DFT results

When TeSO6 in R-3 (constrained to the TeSeO6 lattice) is calculated with DFT-HSE06, the calculated minimum direct energy gap is 2.252 eV. When CsRb2BiF6 in R3 (+1% biaxial strain in the (0001) plane, other dimensions held) is calculated with HSEsol, the calculated minimum direct energy gap is 6.200 eV, the strain energy is 1.028 meV per atom and the avg. in-plane stress (+ = tension) is 0.692 GPa. When Ag2InGaSe4 in I-4 is calculated with PBE0-1/3, the calculated minimum direct energy gap is 2.371 eV. Experimentally, AgGa0.5In0.5Se2 (alloy, I-42d) has a band gap of 1.4 eV (optical transmission edge). When tetragonal barium peroxide (ε_[100] = -1%, uniaxial) is calculated with DFT-PBEsol, the calculated minimum direct energy gap is 2.090 eV. When W2CrSe4Te2 in P3m1 (ε_[0001] = -3.6%, uniaxial) is calculated with DFT-HSE06 (remark: not the ground state; doubtful), the calculated minimum direct energy gap is 1.174 eV. When Zn4Se3Te in R3m is calculated with DFT-HSE06, the calculated minimum direct energy gap is 1.493 eV. We ran HISS on TiMo2Se6 in P3m1 (-1.5% biaxial strain in the (0001) plane) (remark: doubtful) and found that its calculated minimum direct energy gap is 1.428 eV. When magnesium selenate in I-4 is calculated with r2SCAN+D4, the calculated minimum direct energy gap is 5.026 eV. When InAl2GaBAs5 in Cm (ε_biax = +3% in the (001) plane) is calculated with DFT-HSE06, the calculated minimum direct energy gap is 1.252 eV, the strain energy is 15.99 meV per atom and the avg. in-plane stress (+ = tension) is 3.788 GPa. We ran DFT-HSE06 on CdZn3Se3Te in P3m1 and found that its calculated minimum direct energy gap is 0.704 eV. When SiSn in P63mc (ε_biax = +2% in the (0001) plane) is calculated with DFT-r2SCAN, the calculated minimum direct energy gap is 0.242 eV. We ran PBEsol0 on rhombohedral aluminum carbide ([0001]–[11-20] shear strain: +3.6%) and found that its calculated minimum direct energy gap is 3.545 eV, its strain energy is 5.346 meV per atom and its shear stress τ is 4.213 GPa. When Li2ZnSnS3Se in P1 is calculated with AM05, the calculated minimum direct energy gap is 1.950 eV. When sodium disulfide in P-6m2 is calculated with EV93, the calculated minimum direct energy gap is 1.884 eV. We ran DFT-HSE06 on Sr4SnTe5 in I4/mmm (ε_[001] = +0.75%, uniaxial) and found that its calculated minimum direct energy gap is 1.208 eV. We ran DFT-HSE06 on SnPS3 in R-3 and found that its calculated minimum direct energy gap is 2.379 eV.